1. NiAl6 intermetallic [No. 63]: MACE-MPA-0 (machine-learned potential) V/N 15.3 Å³ per atom
2. CoAuNi2Si4 [Pm], -2% biaxial strain in the (001) plane: PET-OMAD-S (machine-learned potential) V/N 12.6 Å³ per atom
3. N-melilite (Y2Si3N4O3): DFT (PBE) V/N 12.0 Å³ per atom
4. D019 Ti3Ga [P63/mmc], -1.5% uniaxial strain along [11-20]: DFT (PBEsol) V/N 15.6 Å³ per atom [experimental value: unstrained Ti3Ga (P63/mmc): volume 16.54 Å³/atom (diffraction)]
5. ZrSi3O8 [P3], at 1.5 GPa: DFT (PBEsol) V/N 17.5 Å³ per atom
6. Ag2Ni3 intermetallic [No. 166]: DFT (PBEsol) V/N 13.0 Å³ per atom
7. orthorhombic PtSi: AM05 V/N 14.8 Å³ per atom [experimental value: volume 14.79 Å³/atom (diffraction)]
8. Ag2ClBr [No. 38]: DFT (PBE) (remark: doubtful: it relaxed to a cell whose proportions differ from the given one's by over 8%) V/N 23.9 Å³ per atom
9. BAlAsBi [No. 160]: DFT (PBEsol) V/N 21.8 Å³ per atom
10. marcasite-type RuSb2: DFT (PBEsol) V/N 21.0 Å³ per atom [experimental value: volume 21.05 Å³/atom (diffraction)]
11. YPtSb [F-43m], +1% biaxial strain in the (001) plane: DFT (PBE) V/N 24.4 Å³ per atom [experimental value: unstrained YPtSb (F-43m): volume 23.05 Å³/atom (diffraction)]
12. HfSiO4 [P-3m1], at 0.5 GPa: DFT (PBE) V/N 22.5 Å³ per atom [experimental value: HfSiO4 (I41/amd) at ambient pressure: volume 10.73 Å³/atom (diffraction)]
13. Mo6NiS8 [R-3], at 8 GPa: DFT (PBEsol) V/N 15.8 Å³ per atom
14. galena (PbS) [No. 225], +3.6% uniaxial strain along [111]: PET-MAD-S 1.6 (machine-learned potential) V/N 27.0 Å³ per atom [experimental value: unstrained PbS (Fm-3m): volume 25.86 Å³/atom (120 K, diffraction)]
15. GeSi7C8 [No. 156], -1% uniaxial strain along [0001]: GFN1-xTB (tight binding) V/N 11.3 Å³ per atom
16. Cr2Ba3O5F2 [No. 139]: PBE+U V/N 15.1 Å³ per atom
17. Al2SiO5 [No. 63]: DFT (PBEsol) V/N 9.3 Å³ per atom [experimental value: Al2SiO5 (P-1): volume 9.17 Å³/atom (298 K, diffraction)]
18. FePt2Ni9 intermetallic [No. 65], +4.5% biaxial strain in the (001) plane: SevenNet-0 (machine-learned potential) V/N 11.9 Å³ per atom
19. trirutile Ta2CoO6, +1.5% uniaxial strain along [100]: DFT (PBEsol) V/N 11.3 Å³ per atom [experimental value: unstrained Ta2CoO6 (P42/mnm): volume 11.43 Å³/atom (diffraction)]
20. Ag2Cu2Al intermetallic [No. 160], +0.8% biaxial strain in the (0001) plane: PET-OMAD-S (machine-learned potential) V/N 14.6 Å³ per atom
21. SrAlSn intermetallic [No. 194]: MACE-MPA-0 (machine-learned potential) V/N 28.7 Å³ per atom
22. Os4GeSi3 [R3], +3% biaxial strain in the (11-20) plane: DFT (PBEsol) V/N 14.2 Å³ per atom
23. magnesium zinc oxide Mg2ZnO3 [No. 164], -2% biaxial strain in the (0001) plane: rigid-ion Morse (force field) V/N 9.1 Å³ per atom
24. alpha-Ga2O3, -2.4% uniaxial strain along [11-20]: DFT (PBEsol) V/N 9.6 Å³ per atom [experimental value: unstrained Ga2O3 (C2/m): volume 10.44 Å³/atom (273 K, diffraction)]